Calculated properties

Calculations on Ni₉Nb₅Ti (Cm) with r²SCAN yield a volume of 13.3 Å³/atom.
Calculations on a (10-10) film of Y3RhGa3Sn2 (about 12 Å thick (on the ordered crystal's own axes), with Si for the outermost Sn) with r²SCAN yield a work function of 3.14 eV.
Calculations on a P-on-S substitution in Y₂S₂Se (Immm) (site fraction 1/14) with LDA yield a net spin moment of the cell of 1 μB and a largest spin moment on one atom of 0.578 μB.
Calculations on the (1 1 0) surface plane of PdRb₂F₃Cl (Amm2) (5.3 Å thin film) with vdW-DF3-opt1 (remark: doubtful: it includes the strain energy of another functional's geometry) yield a surface energy of 0.32 J/m2.
With PET-MAD-S 1.6+D3(BJ) (machine-learned potential), we obtain for Cd₂SiF₈ (C2/m) a bulk modulus of 71 GPa.
Calculations on YRh4NiGa2 (P4/mmm) with r²SCAN yield a lattice constant a of 4.316 Å and a lattice constant c of 6.298 Å.
With DD-r2SCANH, we obtain for a neutral I-site vacancy (4-fold site) in alpha-CdCs₂I₄ (28-atom host supercell) a calculated gap between filled and empty levels of 2.697 eV, a net spin moment of the cell of 1 μB and a largest spin moment on one atom of 0.239 μB.
With HSE, we obtain for the (0 1 0) surface plane of CrLaS₃ (Pnma) (7.5 Å thin film) an ionization energy of 6.03 eV.
With GGA-PBEsol, we obtain for a (110) surface slab of AlIr₂W (thickness ≈ 10 Å, Cu substituted for the outermost Al) a density of states within about 0.2 eV of the Fermi level of 0.608 states/eV per atom.
With LDA, we obtain for a sheet of MoTe2 (P-6m2) (4 layers) a calculated band gap of 1.05 eV. In the lab, MoTe2 (P63/mmc) shows an optical gap of 1.1 eV (nanostructure, 1 layer, absorption spectrum).
With r²SCAN, we obtain for Bi₂CaO₄ (Fdd2) a mean electron effective mass of 0.48 m_e.
Calculations on the (1 0 0) surface plane of IrRuSrSi₂ (I4̄m2) (10.4 Å thin film) with HSE yield a work function of 3.89 eV.